RPBE run on atomic O adsorbed on TiN(111), with a full layer of O in the places of the next N, and H on one O in three, coverage 1.08 per nm² (remark: an idealized termination; a bond of the surface opens) finished: shortest bond from adsorbate O to surface Ti = 1.83 Å
PBEsol on HSE06 geometries run on beta-N₄Si₃, defect pair of a H interstitial defect and Ge replacing Si, charge 0, spin 1/2, about Cs symmetry, nucleus: Si with 4 N at 1.71 to 1.77 Å, 2.77 Å from the atom with the most spin, mean of 2 alike (remark: this charge is never the stable one) finished: net spin on the atom (in its Voronoi cell) = 0.004 electrons
optB88-vdW//rev-vdW-DF2 run on the reaction BF2* → BF* + F* on Mo(110) (remark: the same calculation in rev-vdW-DF2 missed its lab check) finished: activation barrier from the adsorbed reactant = 0.29 eV
r2SCAN+rVV10 run on lanthanum and niobium co-doped tetragonal-phase ZrO₂ (P42/nmc), at 12.5% and 12.5% of cation sites, respectively, stress-free, one quasi-random Zr24La4Nb4O64 cell (remark: the tetragonal cell is distorted, and is tetragonal only on average) finished: effective coordination number of O = 2.9, mean bond length of O = 2.130 Å
rev-vdW-DF2 run on IrSi in Pnma, (001) surface, outer planes as cut: Si/Si/Ir/Ir at depths of 0.0/0.8/1.7/2.3 Å, axes: 5.6 × 3.3 × 6.3 Å (remark: not checked against measurements) finished: work function = 5.01 eV [experiment: IrSi (Pnma): work function 5.08 eV (photoemission in UHV)]
RPBE//rev-vdW-DF2 run on elementary step Ir(C₂H₅)F₅* + H* → IrF₅* + C₂H₆* on Ir(111) (remark: this method puts whole depositions too far uphill) finished: reaction energy (each species adsorbed separately) = 0.05 eV
PBEsol (partly with r2SCAN force constants) + T-matrix and Boltzmann transport run on zinc-blende AlP in F-43m, Ge on Al's site, charge +1, no free-carrier scattering, 1e20 defects/cm³ (remark: the same calculation in r2SCAN missed its lab check on dopants that give free carriers; the defect's scattering is probably a little low) finished: lattice thermal conductivity at 300 K (free paths limited by boundaries to 20 nm) = 10.4 W/(m K), lattice thermal conductivity at 300 K (free paths limited by boundaries to 100 nm) = 21.4 W/(m K), lattice thermal conductivity at 300 K (free paths limited by boundaries to 1000 nm) = 37.4 W/(m K)
ωB97M-V without VV10//ωB97X-D3(BJ) run on gaseous Ni(MeCp), name: (methylcyclopentadienyl)nickel finished: dipole moment = 2.30 D
LAK + defect scattering theory run on Ru in P6₃/mmc, No. 194, S interstitial defect finished: residual resistivity in the dilute limit (averaged over directions) = 8.28 μΩ cm per at.%
HSE06-D3//r2SCAN+rVV10 run on W(CO)₆ on fluorinated m-ZrO₂(-111), surface F density 18.0 × 10¹⁴ cm⁻², coverage 0.75 per nm², intact (remark: not checked against measurements; the surface is metastable, as it has a lower form; a bond of the surface opens) finished: adsorption energy (negative if bound) = -0.84 eV
r2SCAN+rVV10 run on α-cristobalite SiO₂(101) slab bearing 4.9 single silanols (≡Si-OH) per square nanometer of surface, gain peak (mostly the symmetric C-H stretch of CH2 bonded to two C) in the infrared difference spectrum (after less before, reacting groups only, field normal to the surface, 20 cm-1 line width) of the step O-H* + Si(nPr)Cl3 → O-Si(nPr)Cl2* + HCl, 1.6 nm² cell (remark: such values missed their lab check in r2SCAN+rVV10; the product may have lower forms) finished: harmonic wavenumber = 3015 cm-1
r²SCAN run on HfO₄Zr in Pc, No. 7, Mn replacing Hf, net spin 4 μB at charge -1 and 5 μB at charge -2 finished: mass-weighted displacement ΔQ between the charge states (-1/-2) = 2.65 amu^½ Å, largest displacement of an atom between the charge states (-1/-2) = 0.19 Å
HSE06 (partly with r2SCAN force constants) + T-matrix and Boltzmann transport run on 3C-CSi, Ni replacing C, charge +2, Ni relaxed off the site, like an interstitial beside a vacancy, no free-carrier scattering (remark: the same calculation in r2SCAN missed its lab check on dopants that give free carriers; the defect's scattering is probably a little low; may not be converged in the phonon mesh; from a small supercell, whose images affect the defect strongly) finished: lattice thermal conductivity at 300 K (1e17 defects/cm³) = 537 W/(m K), lattice thermal conductivity at 300 K (1e18 defects/cm³) = 506 W/(m K), lattice thermal conductivity at 300 K (1e19 defects/cm³) = 373 W/(m K), lattice thermal conductivity at 300 K (1e20 defects/cm³) = 178 W/(m K)
PBEsol on HSE06 geometries run on diamond cubic Si in Fd-3m, No. 227, defect pair of a H interstitial defect and substitutional Zn, charge 0, spin 1/2, about C1 symmetry, nucleus: Si with 4 Si at 2.36 to 2.37 Å, 3.76 Å from the atom with the most spin (remark: probably depends on the cell's size) finished: net spin on the atom (in its Voronoi cell) = 0.024 electrons
GGA-PBEsol run on Zn and Hf co-doped wurtzite AlN (8.33% and 8.33% of cation sites, respectively), (0001) film at 0% biaxial strain, one quasi-random Al40Zn4Hf4N48 cell, single domain (remark: not checked against measurements) finished: piezoelectric constant e33 = 1.86 C/m², piezoelectric constant e31 = -0.70 C/m², piezoelectric constant e15 = -0.33 C/m², piezoelectric constant e31,f of a clamped film = -1.42 C/m²
B3LYP-D4/C-PCM run on cleavage of the In–N bond by HF in water for the In(OH)₂(H₂O)-NH₂ cluster model of InN, 3 further explicit waters, etchant at 1 mol/L, a path on which the metal first binds the new group (remark: this method missed its lab check; the metal has fewer neighbors than in many solids, so may react far more easily than its film; the metal may hold too few waters; ωB97M-V's barriers on metals are below measured ones) finished: Gibbs energy rise at 25 °C (between the two points that set ωB97M-V's barrier) = 51.2 kJ/mol
PBE0-D3(BJ)//ωB97X-D3(BJ) run on gas-phase ion-pair formation e⁻ + TiCl4(PMe3) → TiCl4⁻ + PMe3⁺ + e⁻ (remark: not checked against measurements) finished: thermochemical threshold energy at 0 K = 5.69 eV
transition-state theory on RPBE//r2SCAN+rVV10 run on otherwise H-covered GaN(0001), reaction NH3(g) + C2H5* → NH2* + C2H6(g) (exchange with a surface group; the molecule's H atom bonds to the surface group's C atom, and the rest of the molecule stays on the surface) at a surface Ga atom, H on three top atoms in four, a neighbouring Ga bears H, 1.05 nm² cell (remark: not checked against measurements) finished: log10 of the rate of crossing the barrier in s⁻¹ (from the gas at 1 Torr, per free site, 700 °C) = -1.4, log10 of the rate of crossing the barrier in s⁻¹ (from the gas at 1 Torr, per free site, 900 °C) = -0.7, log10 of the rate of crossing the barrier in s⁻¹ (from the gas at 1 Torr, per free site, 1100 °C) = -0.2, log10 of the rate constant of crossing the barrier in s⁻¹ (from the adsorbed state, 700 °C) = 3.6, log10 of the rate constant of crossing the barrier in s⁻¹ (from the adsorbed state, 900 °C) = 5.2, log10 of the rate constant of crossing the barrier in s⁻¹ (from the adsorbed state, 1100 °C) = 6.2
r2SCAN+rVV10//rev-vdW-DF2 run on CHC* dissociation to CH* + C* over the Si-terminated C54-TiSi₂(111) slab (remark: the same calculation in rev-vdW-DF2 missed its lab check; the surface itself rearranges) finished: activation barrier from the adsorbed reactant = 0.85 eV
scalar-relativistic r2SCAN run on isolated neutral Ga–Kr atom pair, lowest electronic state found, classical scattering by the repulsive part of the potential, Kr striking Ga at rest, by laboratory energy (remark: not checked against measurements) finished: nuclear stopping cross section (at 220 eV) = 454 eV Å², nuclear stopping cross section (at 661 eV) = 820 eV Å², nuclear stopping cross section (at 2202 eV) = 1510 eV Å², nuclear stopping cross section (at 6606 eV) = 2360 eV Å²
ωB97M-V/SMD//B3LYP-D4 run on intermediate in the aqueous cleavage of the Si-Si bond of SiH3-SiH3 (a cluster model of silicon) by NH3, 3 further explicit waters, etchant at 1 mol/L, direct path with no adduct; at this point: with the bond broken and a new group on the center finished: intrinsic atomic orbital charge on the central Si = 0.94 e, intrinsic atomic orbital charge on the leaving Si = -0.29 e, Si-N Wiberg bond order (new bond) = 0.67
HSE06 on r2SCAN geometries run on bulk SiGe (F-43m) in which 3.12% of the germanium sites are occupied by thallium (impurity density 7.3×10²⁰ cm⁻³), ordered alloy, periodic array of neutral dopants, at the undoped r2SCAN lattice, no spin-orbit coupling (remark: not checked against measurements) finished: shift on doping of the lowest level into which the valence band edge splits = -0.786 eV, spectral weight of the lowest level into which the valence band edge splits = 11 %, shift on doping of the second-lowest level into which the valence band edge splits = 0.211 eV, spectral weight of the second-lowest level into which the valence band edge splits = 87 %
GGA-PBEsol run on Rh in Fm-3m, under a constant hydrostatic pressure of 8 GPa, in tension along [100], other stresses relaxed, stress and strain counted from the hydrostatic state (remark: past the first instability in r2SCAN) finished: true tensile stress (at 27.5% tensile strain) = 45.7 GPa, true tensile stress (at 30% tensile strain) = 46.4 GPa, true tensile stress (at 32.5% tensile strain) = 46.7 GPa, true tensile stress (at 35% tensile strain) = 46.6 GPa, true tensile stress (at 37.5% tensile strain) = 46.2 GPa, true tensile stress (at 40% tensile strain) = 45.5 GPa
HSE06 ΔSCF on r2SCAN geometries run on amorphous multicomponent oxide with In, Ga and Zn cations in a mole ratio of 2:2:1, Zn atom (neighbours O at 1.90, 1.94, 1.97 and 2.01 Å; nearest metal Ga at 2.67 Å; 2.49 Å from the defect) at interstitial H (charge +1; as a hydroxyl; nearest metals Zn at 2.3 Å, Zn at 2.5 Å, In at 2.7 Å, Ga at 2.9 Å and Ga at 3.0 Å) (remark: not checked against measurements; a learned potential made the glass; includes a lasting rearrangement of the glass; without the cell's charged background, about 0.2 eV higher per unit of positive charge) finished: core-level Zn 2p binding-energy shift (relative to its element's mean in the defect-free film) = 0.34 eV